{"compound": "RhCuAl₂", "space_group": "#123", "method": "PBEsol", "theoretical density [g/cm³]": 7.022, "average nearest-neighbor distance [angstrom]": 2.566, "lattice parameter a [angstrom]": 2.961, "lattice parameter c [angstrom]": 5.945, "average distance from the Rh site to its 8 nearest neighbors [angstrom]": 2.571}
{"compound": "VW", "space_group": "#221", "method": "PBEsol", "theoretical density [g/cm³]": 13.74, "average nearest-neighbor distance [angstrom]": 2.641, "average distance d_avg from V to the 8 nearest atoms [angstrom]": 2.641, "average distance d_avg from W to the 8 nearest atoms [angstrom]": 2.641}
{"compound": "Ni3ZnN", "space_group": "Pm-3m", "method": "PBEsol", "theoretical density [g/cm³]": 8.305, "average nearest-neighbor distance [angstrom]": 2.009, "lattice parameter a [angstrom]": 3.710, "average distance from the Zn site to its 12 nearest neighbors [angstrom]": 2.624, "measured": "a = 3.756 Å (cubic anti-perovskite)"}
{"compound": "3C-SiC", "space_group": "#216", "system": "uniaxial strain ∥ [001]: -2%", "method": "PBEsol", "theoretical density [g/cm³]": 3.233, "average nearest-neighbor distance [angstrom]": 1.884, "minimum distance from C to its nearest neighbors [angstrom]": 1.884, "longest C–neighbour distance in the first coordination sphere [angstrom]": 1.884, "avg. transverse strain εT [%]": 0.552, "measured": "unstrained SiC (3C, F-43m): density = 3.211 g/cm³"}
{"compound": "AlB2-type TaB₂", "method": "PBEsol", "theoretical density [g/cm³]": 12.39, "average nearest-neighbor distance [angstrom]": 1.997, "lattice parameter a [angstrom]": 3.089, "lattice parameter c [angstrom]": 3.285, "average distance from the Ta site to its 12 nearest neighbors [angstrom]": 2.425, "measured": "density = 12.6 g/cm³ (AlB2 type, X-ray density), a = 3.09, c = 3.24 Å (C32)"}
{"compound": "LuScInN₃", "space_group": "#107", "method": "PBEsol", "theoretical density [g/cm³]": 8.439, "average nearest-neighbor distance [angstrom]": 2.266, "lattice parameter a [angstrom]": 3.268, "lattice parameter c [angstrom]": 13.88, "average distance from the Lu site to its 6 nearest neighbors [angstrom]": 2.317}
{"compound": "SnZnO2", "space_group": "I-42d", "method": "r²SCAN", "theoretical density [g/cm³]": 5.862, "average nearest-neighbor distance [angstrom]": 2.079, "lattice parameter a [angstrom]": 5.050, "lattice parameter c [angstrom]": 9.600, "average distance from the Sn site to its 4 nearest neighbors [angstrom]": 2.336}
{"compound": "YTlSe₂", "space_group": "#166", "method": "r²SCAN", "theoretical density [g/cm³]": 6.428, "average nearest-neighbor distance [angstrom]": 2.991, "lattice parameter a [angstrom]": 4.170, "lattice parameter c [angstrom]": 23.23, "average distance from the Y site to its 6 nearest neighbors [angstrom]": 2.880, "measured": "a = 4.2, c = 23.26 Å (α-NaFeO2 type); YTlSe2 (monoclinic): density = 6.34 g/cm³ (X-ray)"}
{"compound": "CdAg₂S₂", "space_group": "#164", "method": "PBEsol", "theoretical density [g/cm³]": 6.813, "average nearest-neighbor distance [angstrom]": 2.641, "lattice parameter a [angstrom]": 4.034, "lattice parameter c [angstrom]": 6.784, "average distance from the Cd site to its 6 nearest neighbors [angstrom]": 2.742}
{"compound": "C15 HfZn₂", "method": "PBEsol", "theoretical density [g/cm³]": 10.86, "average nearest-neighbor distance [angstrom]": 2.704, "lattice parameter a [angstrom]": 7.232, "average distance from the Zn site to its 6 nearest neighbors [angstrom]": 2.557, "measured": "a = 7.32 Å (diffraction)"}
{"compound": "rock-salt NaBr", "system": "under biaxial strain of -0.5% in the (110) plane", "method": "r²SCAN", "theoretical density [g/cm³]": 3.297, "average nearest-neighbor distance [angstrom]": 2.951, "minimum distance from Br to its nearest neighbors [angstrom]": 2.951, "longest Br–neighbour distance in the first coordination sphere [angstrom]": 2.963, "out-of-plane strain ε⊥ for the (110) orientation [%]": 0.321, "measured": "unstrained NaBr (Fm-3m): density = 3.207 g/cm³ (single crystal)"}
{"compound": "ScTi₂B₆", "space_group": "#166", "method": "PBEsol", "theoretical density [g/cm³]": 4.294, "average nearest-neighbor distance [angstrom]": 1.969, "lattice parameter a [angstrom]": 5.287, "lattice parameter c [angstrom]": 9.851, "average distance d_avg from Ti to the 12 nearest atoms [angstrom]": 2.407, "average distance d_avg from Sc to the 12 nearest atoms [angstrom]": 2.413}